Within r²SCAN, TiRu₃Al₆ [Amm2] (under 5 GPa) is found to have a longest Al–neighbour distance in the first coordination sphere of 3.076 angstrom and a ΔV/V0 of -2.737 %.
Na3LiBrCl3 [Imm2] was studied in HSE06@PBE, where its calculated energy gap equals 5.56 eV.
Within PBEsol, Pb3F5I [Cmc21] (at 4.5 GPa) is found to have a cell volume per atom of 18.1 Å3/atom.
WMoS₃O [Amm2] was studied in LDA, where its electronic density of states near the Fermi level (within about 0.4 eV) equals 0.552 states/eV per atom.
ordered In₀.₂₅Ga₀.₇₅N [Pm] (under uniaxial strain of +2% in the [010] direction) was studied in PBE (remark: without LO-TO splitting), where its maximum zone-center phonon frequency (no LO-TO splitting) equals 651 cm^-1.
Within PBE, GeSiCSn [P3m1] is found to have a cell volume per atom of 17.5 Å3/atom.
Within PBE, LiCu₃O₂ [R3̄m] is found to have a cell volume per atom of 13.2 Å3/atom.
Within PBE+U, V2O5 [C2/m] (on the lattice of Nb2O5) (remark: doubtful) is found to have an electron effective mass m* of 1.93 m_0.
Na₂LiF₃ [P3̄m1] (+2% biaxial strain in (0001), no Poisson relaxation) was studied in PBE (remark: without LO-TO splitting), where its maximum zone-center phonon frequency (no LO-TO splitting) equals 458 cm^-1.
HgMg2SeTe2 [Imm2] was studied in HSE06@PBE, where its calculated energy gap equals 1.77 eV.
half-Heusler ZrPdSn (biaxial ε∥ = +0.75%, (111) plane) was studied in PBE, where its strain-induced change in total energy equals 1.658 meV/atom and its mean in-plane stress (negative in compression) equals 1.614 GPa.
AgAuTcCl₆ [R3] was studied in r2SCAN+SOC (remark: doubtful: it includes the strain energy of another functional's geometry), where its E_f equals -0.58 eV per atom.
ZrSiGeO₆ [P2] was studied in TPSS (remark: doubtful), where its hole eff. mass (directional harmonic avg.) equals 2.649 m_0.
Within rev-vdW-DF2, WZrS₃Se [P3m1] is found to have an E_f of -1.03 eV per atom.
Experimentally, unstrained InN (P63mc) has a volume of 15.39 Å³/atom (diffraction). Within LAK, rock-salt indium mononitride [Fm3̄m] (biaxial ε∥ = +1.5%, (001) plane) is found to have a cell volume per atom of 13.3 Å3/atom.
lead ferrotantalate (Pb₂FeTaO₆) [P4/mmm] (+2.4% biaxial strain in (001), no Poisson relaxation) was studied in PET-OMat-S (machine-learned potential) (remark: not the ground state), where its strain-induced change in total energy equals 17.80 meV/atom and its mean in-plane stress (negative in compression) equals 8.424 GPa.
Within AM05, BiRuFe₂O₆ [R3] is found to have a cell volume per atom of 11.4 Å3/atom.
As measured, HgS (F-43m) has a volume of 25.05 Å³/atom (diffraction). Within LDA, β-mercury(II) sulfide is found to have a cell volume per atom of 24.8 Å3/atom.
Within EAM (force field), C14 Laves phase TiFe2 [P63/mmc] (+3.6% uniaxial strain along [0001]) is found to have a strain-induced change in total energy of 11.76 meV/atom and a σ (uniaxial, tension positive) of 7.828 GPa.
Within PBEsol, elemental selenium (Se) [Pmma] (+1.5% biaxial strain in (010), no Poisson relaxation) (remark: doubtful) is found to have a strain-induced change in total energy of 3.668 meV/atom.
GeSiN₂O [P2₁] was studied in PBEsol, where its shortest Ge nearest-neighbour distance equals 1.765 angstrom and its longest Ge–neighbour distance in the first coordination sphere equals 1.838 angstrom.
Within PBE, VMoC [P3m1] (+0.5% biaxial strain in the (11-20) plane) is found to have a cell volume per atom of 11.8 Å3/atom.
Pb₂HgSe₂Te [Immm] was studied in WC (remark: doubtful), where its electronic density of states near the Fermi level (within about 0.2 eV) equals 0.293 states/eV per atom.
CuAg₂Sn [Fm3̄m] was studied in LDA+SOC, where its electronic density of states near the Fermi level (within about 0.2 eV) equals 0.229 states/eV per atom and its average vF equals 11.34 10⁵ m/s.
EuVGe₃ [P6₃/mmc] was studied in PBE+U, where its E_f equals -0.41 eV per atom.
Ag₃PS₃ [R3c] was studied in r²SCAN, where its unit-cell parameter a equals 10.44 angstrom, its lattice parameter c equals 9.403 angstrom, its ρ equals 5.058 g/cm3 and its mean nearest-neighbor separation equals 2.267 angstrom.
A two-dimensional structure of IrNbS₄ (lattice fixed to that of TaNbS₄) was studied in PBE, where its CBM depth below vacuum equals 4.83 eV.
Within PBE, TiRuPtSi2 [I-4m2] is found to have an E_f of -0.63 eV per atom.
Within PBE, a two-dimensional structure of Nb₃SnSe₂S₆ (biaxial strain ε∥ = +6%) is found to have an electronic density of states near the Fermi level (within about 0.2 eV) of 0.413 states/eV per atom, a strain-induced change in total energy of 60.36 meV/atom and an avg. in-plane σ2D (tension > 0) of 3.782 N/m.
Within PBE+D3(BJ), ordered Hg₀.₅Zn₀.₅S [P3m1] is found to have an electron effective mass m* of 0.07 m_0.
Within PBEsol, a sheet of Pb2SSe (remark: doubtful) is found to have a CBM depth below vacuum of 3.17 eV.
K2NaCl3 [P-3m1] (+0.75% biaxial strain in the (0001) plane) was studied in GW (G0W0 from LDA), where its calculated energy gap equals 7.99 eV.